Calculated properties

scandium indium nitride (Sc2InN3) (space group P-3m1), [0001] axis strained uniaxially by -0.5%
functional: PET-OMat-S (machine-learned potential)
average κ_L at room temperature: 10.29 W/m·K
κ_L perpendicular to c at room temperature: 11.52 W/m·K
c-axis component of the lattice thermal conductivity tensor at room temperature: 7.827 W/m·K
κ_l,avg (300 K, no isotope scattering): 10.29 W/m·K

zinc-blende CdSe (space group F-43m)
functional: DFT (r2SCAN)
average κ_L at room temperature: 8.964 W/m·K
κ_l,avg (300 K, no isotope scattering): 9.290 W/m·K
observed: CdSe (P63mc): thermal conductivity 7.2 W/(m K) (polycrystal, 295 K, less the electrons' part, laser flash)

In2AlN3 (space group P3m1), at 5 GPa
functional: PET-OMAD-S (machine-learned potential)
average κ_L at room temperature: 56.52 W/m·K
κ_L perpendicular to c at room temperature: 63.83 W/m·K
c-axis component of the lattice thermal conductivity tensor at room temperature: 41.91 W/m·K
κ_l,avg (300 K, no isotope scattering): 56.88 W/m·K

TiSiC2 (space group P-4m2), P = 15 GPa
functional: PET-OMat-S (machine-learned potential)
average κ_L at room temperature: 49.69 W/m·K
κ_L perpendicular to c at room temperature: 64.54 W/m·K
c-axis component of the lattice thermal conductivity tensor at room temperature: 20.00 W/m·K
κ_l,avg (300 K, no isotope scattering): 51.88 W/m·K

potassium lithium zinc sulfide (KLiZnS2) (space group I-4m2)
functional: DFT (r2SCAN)
average κ_L at room temperature: 2.852 W/m·K
κ_L perpendicular to c at room temperature: 3.641 W/m·K
c-axis component of the lattice thermal conductivity tensor at room temperature: 1.273 W/m·K
κ_l,avg (300 K, no isotope scattering): 2.901 W/m·K

BiCuSeO (space group P4/nmm), -1.5% (001) biaxial strain
functional: PET-OMAD-S (machine-learned potential)
average κ_L at room temperature: 2.043 W/m·K
κ_L perpendicular to c at room temperature: 2.615 W/m·K
c-axis component of the lattice thermal conductivity tensor at room temperature: 0.898 W/m·K
κ_l,avg (300 K, no isotope scattering): 2.046 W/m·K
observed: BiCuSeO (P4/nmm): thermal conductivity 0.9 W/(m K) (298 K, total, undoped), thermal conductivity 0.52 W/(m K) (298 K, lattice part, undoped, electronic part subtracted via Wiedemann-Franz); unstrained BiCuSeO (P4/nmm): thermal conductivity 0.9 W/(m K) (298 K, lattice part)

CdBeSeTe (space group Pmm2)
functional: PET-OMAD-S (machine-learned potential)
average κ_L at room temperature: 9.454 W/m·K
κ_l,avg (300 K, no isotope scattering): 9.811 W/m·K

tetragonal silicon disulfide
functional: DFT-PBEsol
average κ_L at room temperature: 10.43 W/m·K
κ_L perpendicular to c at room temperature: 9.423 W/m·K
κ_l,avg (300 K, no isotope scattering): 10.59 W/m·K

dreyerite (bismuth vanadate)
functional: DFT-PBEsol
average κ_L at room temperature: 2.500 W/m·K
κ_L perpendicular to c at room temperature: 2.148 W/m·K
c-axis component of the lattice thermal conductivity tensor at room temperature: 3.204 W/m·K
κ_l,avg (300 K, no isotope scattering): 2.501 W/m·K
observed: BiVO4 (C2/c): thermal conductivity 1.74 W/(m K) (polycrystal, 96% dense, 295 K, laser flash diffusivity with DSC heat capacity)

montroydite (mercuric oxide)
functional: PET-MAD-S 1.6+D3(BJ) (machine-learned potential)
average κ_L at room temperature: 5.861 W/m·K
κ_l,avg (300 K, no isotope scattering): 5.892 W/m·K

lanthanum oxytelluride (space group I4/mmm)
functional: DFT (r2SCAN)
average κ_L at room temperature: 8.573 W/m·K
κ_L perpendicular to c at room temperature: 10.57 W/m·K
c-axis component of the lattice thermal conductivity tensor at room temperature: 4.576 W/m·K
κ_l,avg (300 K, no isotope scattering): 8.815 W/m·K

lanthanum sulfide (space group C2/m)
functional: PET-MAD-S 1.6 (machine-learned potential)
average κ_L at room temperature: 1.930 W/m·K
κ_l,avg (300 K, no isotope scattering): 1.932 W/m·K
observed: La2S3 (γ, Th3P4-defect structure, I-43d): thermal conductivity 2.3 W/(m K)

strontium magnesium nitride (SrMg2N2) (space group P-3m1)
functional: PET-OMat-S+D3(BJ) (machine-learned potential)
average κ_L at room temperature: 11.71 W/m·K
κ_L perpendicular to c at room temperature: 13.45 W/m·K
c-axis component of the lattice thermal conductivity tensor at room temperature: 8.225 W/m·K
κ_l,avg (300 K, no isotope scattering): 11.93 W/m·K

1T-tin diselenide
functional: rVV10
remark: doubtful: two programs disagree under rVV10
average κ_L at room temperature: 3.817 W/m·K
c-axis component of the lattice thermal conductivity tensor at room temperature: 0.962 W/m·K
κ_l,avg (300 K, no isotope scattering): 3.866 W/m·K
observed: thermal conductivity 0.9 W/(m K) (single crystal, along c, 300 K, laser flash)

scheelite-type BaMoO4 (space group I41/a)
functional: PET-OMat-S (machine-learned potential)
average κ_L at room temperature: 2.005 W/m·K
κ_L perpendicular to c at room temperature: 2.161 W/m·K
c-axis component of the lattice thermal conductivity tensor at room temperature: 1.693 W/m·K
κ_l,avg (300 K, no isotope scattering): 2.030 W/m·K

HfSeS (space group P-3m1), (2+2) SL
functional: r²SCAN+D3(BJ)
average κ_L at room temperature: 10.35 W/m·K
κ_L perpendicular to c at room temperature: 14.56 W/m·K
c-axis component of the lattice thermal conductivity tensor at room temperature: 1.915 W/m·K
κ_l,avg (300 K, no isotope scattering): 10.46 W/m·K

ordered Ga0.5Al0.5P0.25As0.75 (space group Pmm2)
functional: PET-MAD-S 1.6 (machine-learned potential)
average κ_L at room temperature: 31.80 W/m·K
κ_l,avg (300 K, no isotope scattering): 32.34 W/m·K

rhombohedral perovskite potassium niobate
functional: PET-OMat-S (machine-learned potential)
average κ_L at room temperature: 7.542 W/m·K
κ_L perpendicular to c at room temperature: 7.793 W/m·K
c-axis component of the lattice thermal conductivity tensor at room temperature: 7.038 W/m·K
κ_l,avg (300 K, no isotope scattering): 7.575 W/m·K
observed: KNbO3 (orthorhombic, Amm2): thermal conductivity 4 W/(m K)

chalcopyrite CdSnAs2 (space group I-42d)
functional: PET-OMat-S+D3(BJ) (machine-learned potential)
average κ_L at room temperature: 5.716 W/m·K
κ_L perpendicular to c at room temperature: 5.796 W/m·K
c-axis component of the lattice thermal conductivity tensor at room temperature: 5.554 W/m·K
κ_l,avg (300 K, no isotope scattering): 5.802 W/m·K
observed: thermal conductivity 7.5 W/(m K) (polycrystal, 300 K), thermal conductivity 4 W/(m K) (298 K), thermal conductivity 4 W/(m K) (chalcopyrite, 300 K)

magnesium lutetium oxide (MgLu2O4) (space group Fd-3m)
functional: DFT (r2SCAN)
remark: doubtful
average κ_L at room temperature: 14.69 W/m·K
κ_l,avg (300 K, no isotope scattering): 14.71 W/m·K

Ba2ScAsO6 (space group Fm-3m)
functional: DFT-PBEsol
remark: doubtful: two programs disagree under PBEsol
average κ_L at room temperature: 8.496 W/m·K
κ_l,avg (300 K, no isotope scattering): 8.536 W/m·K

silver scandium oxide (AgScO2) (space group P6_3/mmc)
functional: PET-OMat-S+D3(BJ) (machine-learned potential)
average κ_L at room temperature: 19.94 W/m·K
κ_L perpendicular to c at room temperature: 18.48 W/m·K
c-axis component of the lattice thermal conductivity tensor at room temperature: 22.86 W/m·K
κ_l,avg (300 K, no isotope scattering): 20.03 W/m·K

zinc-blende ZnS, [110] axis strained uniaxially by +1%
functional: PET-MAD-S 1.6 (machine-learned potential)
average κ_L at room temperature: 39.07 W/m·K
κ_l,avg (300 K, no isotope scattering): 44.22 W/m·K
observed: ZnS (cubic, F-43m): thermal conductivity 27 W/(m K) (single crystal, undoped)

marcasite-type RuAs2 (space group Pnnm)
functional: PET-OMat-S+D3(BJ) (machine-learned potential)
average κ_L at room temperature: 35.25 W/m·K
κ_l,avg (300 K, no isotope scattering): 37.44 W/m·K
observed: thermal conductivity 16 W/(m K) (polycrystal, 295 K, laser flash)

calcium peroxide (space group Immm)
functional: PET-MAD-S 1.6 (machine-learned potential)
average κ_L at room temperature: 12.03 W/m·K
κ_l,avg (300 K, no isotope scattering): 12.15 W/m·K

hafnium silicate (space group I4_1/amd), strained +3% in shear between [110] and [001]
functional: PET-MAD-S 1.6 (machine-learned potential)
average κ_L at room temperature: 19.90 W/m·K
κ_L perpendicular to c at room temperature: 18.26 W/m·K
c-axis component of the lattice thermal conductivity tensor at room temperature: 23.18 W/m·K
κ_l,avg (300 K, no isotope scattering): 20.05 W/m·K
observed: unstrained HfSiO4 (I41/amd): thermal conductivity 11 W/(m K) (polycrystal, 295 K), thermal conductivity 13.3 W/(m K) (polycrystal, 97.6% dense, 303 K, laser flash and hot disk)

ordered CdSe0.5S0.5 (space group P-4m2), (1+1) SL
functional: DFT (r2SCAN)
remark: doubtful
average κ_L at room temperature: 9.352 W/m·K
κ_l,avg (300 K, no isotope scattering): 9.670 W/m·K

CdSiPAs (space group I2_12_12_1)
functional: PET-MAD-S 1.6 (machine-learned potential)
average κ_L at room temperature: 8.565 W/m·K
κ_l,avg (300 K, no isotope scattering): 8.718 W/m·K

AgTl3P2Se2 (space group P-4m2)
functional: DFT (r2SCAN)
remark: doubtful
average κ_L at room temperature: 2.113 W/m·K
κ_L perpendicular to c at room temperature: 2.449 W/m·K
κ_l,avg (300 K, no isotope scattering): 2.120 W/m·K

GaAl3N4 (space group P-4m2)
functional: DFT (r2SCAN)
average κ_L at room temperature: 126.9 W/m·K
κ_L perpendicular to c at room temperature: 151.8 W/m·K
c-axis component of the lattice thermal conductivity tensor at room temperature: 76.94 W/m·K
κ_l,avg (300 K, no isotope scattering): 131.8 W/m·K

La2S2Te (space group P-3m1)
functional: PET-OMat-S (machine-learned potential)
average κ_L at room temperature: 3.487 W/m·K
κ_L perpendicular to c at room temperature: 3.456 W/m·K
c-axis component of the lattice thermal conductivity tensor at room temperature: 3.547 W/m·K
κ_l,avg (300 K, no isotope scattering): 3.522 W/m·K

ordered Mg0.5Cd0.5As2 (space group F222), (1+1) SL
functional: PET-OMat-S (machine-learned potential)
average κ_L at room temperature: 2.391 W/m·K
κ_l,avg (300 K, no isotope scattering): 2.408 W/m·K